Computed values

1. Bi₂O₂Se (101) in I4/mmm, No. 139, 3.7 Å thin film: DFT-PBE theoretical energy gap 1.7 eV
2. ordered Ga₀.₅Al₀.₅N (110) in P4/mmm, No. 123, 8.3 Å thin film: r²SCAN+SOC theoretical energy gap 1.5 eV
3. ordered Hf₀.₅Zr₀.₅N (001) in I4₁/amd, No. 141, 6.8 Å thin film: DFT-PBEsol theoretical energy gap 0.0 eV
4. GeSeS in Cc: DFT-PBEsol theoretical energy gap 1.7 eV
5. CsRbTeSe4 in Cm: GW (G0W0@PBEsol) theoretical energy gap 1.6 eV
6. greenockite (CdS), (101̄0)-oriented surface, 3.6 Å thin film: revPBE theoretical energy gap 2.2 eV; vs measured: bulk CdS (P63mc): band gap = 2.5 eV (298 K)
7. B2 PdCu (110), 18.8 Å thin film: DFT (LDA) theoretical energy gap 0.0 eV; vs measured: bulk PdCu (Pm-3m): band gap = 0 eV (metallic, no gap)
8. zinc-blende CdO (110), 3.5 Å thin film: DFT-HSE06 theoretical energy gap 2.2 eV; vs measured: bulk CdO (Fm-3m): optical gap = 2.5 eV